First-principles data

| Formula | Space group | System | Theory | Remark | Result | expt. |
|---|---|---|---|---|---|---|
| RbCl2 | I4/mmm | neutral Ar interstitial, 30-atom cell | hybrid DFT (HSE06) | - | calculated max. energy gap near EF 3.558 eV; calculated electronic gap between occupied and empty levels 3.558 eV | - |
| CoWP₂ | P6₃/mmc | Al incorporated on the Co sublattice, 1/8 substitution | DFT (r2SCAN) | - | length of lattice vector a 3.316 Å; c-axis lattice parameter 11.20 Å; mean dopant-site bond length (CN = 6) 2.386 Å; per-atom volume change ΔV/V0 2.008 % | - |
| (001)-oriented Sc₃GeS₂ surface | Immm | slab thickness = 11.2 Å | DFT (r2SCAN) | - | average nearest-neighbour interatomic distance 2.607 Å; slab thickness d between the centres of the outermost atoms 9.507 Å; shortest interatomic distance 2.549 Å | - |
| LuVO4 | C2/c | - | HSE12s | - | calculated max. energy gap near EF 4.647 eV; calculated electronic gap between occupied and empty levels 4.647 eV | LuVO4 (I41/amd): band gap = 3.8 eV (single crystal) |
| (100)-oriented In₅P₃Sb₂ surface | C2 | slab thickness = 14.5 Å | DFT (r2SCAN) | - | IP 4.5 eV | - |
| L21 VRu₂Ga | - | neutral antisite Ru on the Ga sublattice, 32-atom simulation cell | r2SCAN+SOC | - | density of states within about 0.4 eV of the Fermi energy 0.348 states/eV per atom | - |
| BaMg₂Ge₂ | - | (100) slab, ~9 Å thick, outermost Mg replaced by Cd | optB86b-vdW | - | WF 3.5 eV | - |
| MgCr₅Te₃Se₅ | Cm | - | DFT-PBEsol | - | spin polarisation near the Fermi level 81.09 %; largest local magnetic moment (spin contribution) 3.328 μB | - |
| zinc-blende CdSe | F-43m | - | DFT-PBEsol | - | cell volume per atom 28 Å3/atom | CdSe (P63mc): volume = 28.05 Å³/atom (diffraction) |
| (100)-oriented Ir₂CuO₆ surface | P4₂/mnm | slab thickness = 6.7 Å | DFT (r2SCAN) | - | average nearest-neighbour interatomic distance 1.898 Å; slab thickness d between the centres of the outermost atoms 6.592 Å; shortest interatomic distance 1.817 Å | - |
| Cs₂PdHgCl₆ | I4/mmm | - | DFT (LDA) | doubtful: it includes the strain energy of another functional's geometry | E_form -1.3 eV atom⁻¹ | - |
| HfZrV₂Se₈ | C2/m | isolated sheet, 2 layers thick | DFT (LDA) | - | total magnetic moment per atom 0.2 μB per atom | - |
| CuInSn | P42/mmc | (101) surface, 3.6 Å film | r2SCAN+SOC | doubtful: it includes the strain energy of another functional's geometry | surface energy 0.6 J/m^2 | - |
| PtAgCuAl₉ | P4mm | - | r2SCAN-L | - | density of states within about 0.4 eV of the Fermi energy 0.301 states/eV per atom | - |
| (100)-oriented Ti₂WB₂ surface | P4/mbm | slab thickness = 12.0 Å | DFT (LDA) | - | WF 4.1 eV | - |
| Al7P2As5 | Cm | neutral Al vacancy (site 5 of 7), 42-atom cell, from the pure elements | DFT (r2SCAN) | - | defect formation enthalpy ΔHf 5.2 eV | - |